DFT results

Al5P3As2 (R3m, No. 160) / PET-OMat-S (machine-learned potential) / volume: 21.9 Å³/atom
Ni2CoFe (Pmm2, No. 25), +0.8% equibiaxial strain in (010) / PBEsol / volume: 10.6 Å³/atom
Sc2YN3 (Immm, No. 71) / MACE-MPA-0 (machine-learned potential) / volume: 12.7 Å³/atom
HfGeO4 (I-4m2), at 6 GPa / r2SCAN+rVV10 / volume: 11.8 Å³/atom; vs experiment: HfGeO4 (I41/a) at ambient pressure: volume = 10.34 Å³/atom (diffraction)
SnAgLi (P63/mmc, No. 194) / PBE / volume: 20.2 Å³/atom
InGaAsSb (C2/m, No. 12), pressure: 2 GPa / PBEsol / volume: 21.8 Å³/atom
CdNb (Pmma, No. 51), +1% equibiaxial strain in (001) / CHGNet 0.3.0 (machine-learned potential) / volume: 19.5 Å³/atom
cubic palladium diselenide / PET-OMat-S (machine-learned potential) / volume: 20.6 Å³/atom; vs experiment: PdSe2 (Pbca): volume = 21.20 Å³/atom (diffraction)
Zn4SnSSe4 (C2/m, No. 12) / PBEsol / volume: 19.4 Å³/atom
Al2CuRu (P4mm, No. 99) / MACE-MPA-0 (machine-learned potential) / volume: 13.4 Å³/atom
ScNbO4 (scandium niobate) (Cmc21, No. 36) / PBE / volume: 13.1 Å³/atom
HgSn2Se3 (P-3m1, No. 164) / PET-OMat-S (machine-learned potential) / volume: 26.8 Å³/atom
WMoO6 (P4mm), +1.6% uniaxial strain along [100] / BLYP / volume: 14.9 Å³/atom
Ga2In6Te7S (Amm2, No. 38), +2% axial strain in the [100] direction / PBE / volume: 32.0 Å³/atom
α-Sn (Fd-3m), -1% biaxial strain in the (001) plane / PBE+D3(BJ) / volume: 35.5 Å³/atom; vs experiment: unstrained Sn (Fd-3m): volume = 34.19 Å³/atom (diffraction)
MgZnSiO4 (Imma) / MACE-MPA-0 (machine-learned potential) / volume: 9.9 Å³/atom